Calculated properties

Formula, Symmetry, Case, Method, Remark, Result, measured
rhombohedral Ta₂W₄Mo, "R-3m, #166", "neutral Hᵢ, periodic cell with 28 atoms", HSE06, -, density of states within about 0.4 eV of the Fermi level 0.299 states/eV per atom, -
Th3P4-type La₃Te₄, -, "neutral Vac(Te), periodic cell with 28 atoms", PBEsol, -, density of states within about 0.4 eV of the Fermi level 0.757 states/eV per atom, -
tetragonal La₅NS₄(1 0 0) slab, "I4/mmm, #139", 8.1-Å-thick slab, r2SCAN, doubtful, density of states within about 0.2 eV of the Fermi level 0.478 states/eV per atom, -
monoclinic Y₂MnNiO₆, "C2/m, #12", -, r2SCAN+rVV10, -, largest spin moment on one atom 2.750 μB, "Y2MnNiO6 (P21/c): ordered moment = 3.12 μB (for Mn, 10 K, neutron powder diffraction)"
CaPdNiP₂, -, "(100)-cut slab, with a thickness of about 8 Å", HISS+SOC, -, calculated band gap 0.0 eV, -
Hf4TiSSe9, Cm, "sheet, 2 layers", HSE06+D3, -, mean distance to the nearest neighbour 2.597 Å; height between the outermost atoms 9.530 Å; mean spacing of the layers 6.328 Å, -
hexagonal BaPt(11-20) slab, "P6₃/mmc, #194", 5.0-Å-thick slab, r2SCAN, -, mean distance to the nearest neighbour 2.898 Å; distance between the film's outermost nuclei 3.292 Å; shortest distance between two atoms 2.731 Å, -
H6AlO4I, C2/c, "Sn substituting for Al, 1 in 4", LDA, -, net spin moment of the cell 1 μB; largest spin moment on one atom 0.640 μB, -
orthorhombic TiAu₂Zn₂(1 1 0) slab, "Cmcm, #63", 8.2-Å-thick slab, HSEsol, doubtful: it includes the strain energy of another functional's geometry, surface energy 1.6 J/m², -
CdHg5Te6, P3m1, "neutral Te vacancy (site 5 of 6), 36-atom cell", HSE06, -, calculated widest gap near the Fermi level 0.255 eV; calculated gap between filled and empty levels 0.255 eV, -
tetragonal RbCo₂Se₂(1 0 1) slab, "I4/mmm, #139", 3.7-Å-thick slab, PBEsol, -, work function 4.1 eV, -
monoclinic Cu₂Ti₃O₈, "C2/m, #12", "Zr(Ti) (site 1 of 2), 1-in-6 replacement", EV93, not the ground state, net spin moment of the cell 3.995 μB; largest spin moment on one atom 0.610 μB, -
tetragonal NbNi₂Al₃, "P4/mmm, #123", -, WC, -, elastic constant C33 211.5 GPa; elastic constant C44 125.5 GPa; Poisson's ratio (Hill average) 0.288; longitudinal speed of sound in a polycrystal 6.711 km/s; transverse speed of sound in a polycrystal 3.664 km/s; elastic Debye temperature 512.8 K, -
hexagonal EuCdSn(10-10) slab, "P6₃mc, #186", 12.7-Å-thick slab, PBEsol, -, mean distance to the nearest neighbour 3.030 Å; distance between the film's outermost nuclei 11.51 Å; shortest distance between two atoms 2.876 Å, -
orthorhombic NbPd₂(0 1 0) slab, "Immm, #71", 9.8-Å-thick slab, HSE06, -, work function 4.3 eV, -
antifluorite Li₂S(1 1 0) slab, -, 4.0-Å-thick slab, LDA (VWN), doubtful: it includes the strain energy of another functional's geometry, surface energy 0.6 J/m², -
triclinic Ga₃PAsSb, "P1, #1", "neutral Cuᵢ, 24-site supercell, all Δμ = 0 relative to the elemental phases", r2SCAN, doubtful, formation energy 1.9 eV, -
Sc₂Ni₆Si, -, "(100)-cut slab, ca. 8 Å thick, in the ordered crystal's own setting", PBEsol, -, density of states within about 0.2 eV of the Fermi level 0.675 states/eV per atom, -
tetragonal Rh₈Al(1 1 0) slab, "I4/mmm, #139", 22.7-Å-thick slab, r2SCAN+D3(BJ), -, work function 5.0 eV, -
δ-Al₃Ni₂(11-20) slab, -, 6.0-Å-thick slab, HSE06, -, work function 4.7 eV, -
rhombohedral ordered CdAl₀.₂₅Ga₀.₇₅BiTe, "R3m, #160", -, PBEsol, -, energy of mixing from CdGaBiTe and CdAlBiTe in the R3m structure 0.678 meV/atom, -
TbOCl, P4/nmm, "(100) surface, 3.9 Å film", r2SCAN, -, electron affinity 3.8 eV, -
GdCoC, P42/mmc, -, optB86b-vdW+U, -, density of states within about 0.4 eV of the Fermi level 0.721 states/eV per atom; spin polarisation near the Fermi level 17.49 %; largest spin moment on one atom 6.889 μB, -
orthorhombic Li₂SO₄, "Cmcm, #63", -, r2SCAN, -, lattice constant a 5.485 Å; lattice constant b 8.122 Å; lattice constant c 6.100 Å, -